orthorhombic LaInO3 (Pnma) by r²SCAN -> static dielectric constant κ 24.6; vs lab value: static permittivity 23.7 (orthorhombic perovskite, single crystal)
Ag1 O6 Tl1 V2 (C2/c) by HSE06 -> static dielectric constant κ 12.3
barium metasilicate (BaSiO3) (C2/c) by r²SCAN -> static dielectric constant κ 7.7; vs lab value: BaSiO3 (P212121): static permittivity 11.1 (polycrystal, 92.4% dense, Hakki-Coleman resonator)
BaTi4O9 (Pmmn) by r²SCAN -> static dielectric constant κ 46.1; vs lab value: static permittivity 37 (ceramic)